DFT results

DFT-PBE gives the Sb_{S} defect (site 3 of 3) in hexagonal ordered WS1.5Se0.5 (space group P-6m2, #187) (1 in 18) (remark: doubtful: the moment doesn't fit the electron count, so bands are partly filled on this k-mesh) a cell spin magnetic moment of 0.583 μ_B and a maximum spin magnetic moment on a single atom of 0.171 μ_B.

SCAN gives the S_{N} defect in trigonal Ga2NP (space group P3m1, #156) (under -2% of biaxial strain in the (0001) plane, 25% S) an electronic DOS in a window of about ±0.4 eV centered on the Fermi energy of 0.114 states/eV per atom.

DFT-r2SCAN gives the V_{Se}^× defect (site 2 of 2) in monoclinic Pt3Se2Te4 (space group Cm, #8) (27-atom cell) a mean outward relaxation of the nearest neighbours around the defect of 0.103 Å and a maximum atomic displacement in the host lattice of 0.220 Å.

DFT (LDA) predicts that a (0001) slab of C40 VSi2 (space group P6422, #181) (8.5 Å film) (remark: doubtful: it includes the strain energy of another functional's geometry) has a surface formation energy of 2.52 J m⁻².

PET-OMAD-S (machine-learned potential) gives a (10-10) slab of AlN (13.5 Å film) a surface formation energy of 2.25 J m⁻².

DFT (LDA) gives In substituting for W in WMoSe3Te (space group P3m1) (1 in 4) a theoretical widest gap in the density of states around E_F of 0.397 eV and a theoretical gap between the highest occupied and lowest unoccupied levels of 0.000 eV.

DFT-PBEsol predicts that orthorhombic Ti2NiSn (space group Ama2, #40) has a D(E_F) of 0.913 states/eV per atom.

DFT-PBEsol gives a slab cut parallel to the (001) plane of NiP2 (about 14 Å thick, with S for the outermost P) an avg. NN distance r_NN of 2.193 Å, a thickness between the outermost atoms of 12.11 Å and a nearest-neighbour distance from a substitution site to the rest of the slab of 2.163 Å.

DFT-PBEsol gives the V_{Ti}^× defect (site 1 of 3) in monoclinic Ti5C2N3 (space group C2/m, #12) (30-atom cell, from the pure elements) a formation energy of 5.41 eV.

DFT-PBEsol predicts that a (11-20) slab of rhombohedral Al2NP (space group R-3m, #166) (6.3 Å film) has an avg. NN distance r_NN of 2.012 Å, an extent of the slab's atomic coordinates along the surface normal of 6.253 Å and a shortest nearest-neighbor distance of 1.880 Å.

DFT-PBEsol gives the (100) surface of KAg2SbTe4 (space group I-42m) (7.3 Å film) a theoretical direct gap E_g,dir of 0.365 eV.

DFT-PBEsol gives a (100) slab of tetragonal ordered SrZr0.5Ti0.5O3 (space group I4/m, #87) (8.4 Å film) an electron affinity (EA) of 3.16 eV.

SevenNet-l3i5 (machine-learned potential) gives monoclinic HfSnO4 (space group C2/m, #12) a formation energy of -2.55 eV per atom.

Experimentally, C (P63/mmc) has a work function of 4.8 eV (film, 7 layers, Kelvin probe force microscopy in ultra-high vacuum). DFT-r2SCAN predicts that a sheet of graphite (C) (space group P63/mmc) (1 layer) (remark: doubtful) has a vacuum work function of 4.28 eV.

MACE-MPA-0 (machine-learned potential) predicts that a (100) slab of tetragonal SrPbHf2O6 (space group I-42m, #121) (11.4 Å film) has a surface formation energy of 1.07 J m⁻².

SevenNet-l3i5 (machine-learned potential) gives orthorhombic CsRbS3 (space group Cmc21, #36) a B_0 of 11 GPa.

In the lab, GeSe (Pnma) shows a smallest direct gap of 1.52 eV (nanostructure, 4 layers, diffuse reflectance). HSE06@PBE gives a 2D form of orthorhombic GeSe (2 layers) a theoretical direct gap E_g,dir of 1.514 eV.

PET-MAD-S 1.6 (machine-learned potential) predicts that trigonal Mg3Cd3S3Te2Se (space group P31m, #157) has a mean atomic volume of 27.9 Å³ per atom.

DFT-PBEsol predicts that a 2D form of monoclinic VSnSe4 (space group C2/m, #12) (1 layer) (remark: doubtful) has a degree of spin polarisation around E_F of 59.02 %.

Measurements on TlInSe2 (I4/mcm) find a = 8.075, c = 6.847 Å (diffraction). DFT-PBEsol predicts that tetragonal TlInSe2 (space group I4/mcm, #140) has an a-axis length of 7.988 Å and a unit-cell parameter c of 6.814 Å.

DFT (LDA) gives a (10-11) slab of R8 Si (space group R-3, #148) (19.8 Å film, hydrogen-capped) (remark: doubtful: it includes the strain energy of another functional's geometry) a surface energy referenced to the bulk and molecular H2 of -0.042 J m⁻².

Experimentally, bulk MgGeO3 (Pbca) has an optical gap of 5.68 eV (polycrystal, 295 K, diffuse reflectance). HSEsol predicts that a (0001) slab of MgGeO3 ilmenite (4.6 Å film) has a theoretical E_g of 4.85 eV.

DFT-PBE predicts that a neutral Ga vacancy (4-fold site) in Ga2CS (space group P3m1) (under +2% of biaxial strain in the (0001) plane (on the ordered crystal's own axes), 36-atom cell, from the pure elements) (remark: doubtful) has a formation energy of 2.92 eV.

DFT-r2SCAN predicts that the O_{N} defect (next to 4 Hf and 2 Zr) in cubic ordered Hf0.75Zr0.25N (space group Pm-3m, #221) (1 in 16) has an electronic DOS in a window of about ±0.4 eV centered on the Fermi energy of 0.290 states/eV per atom.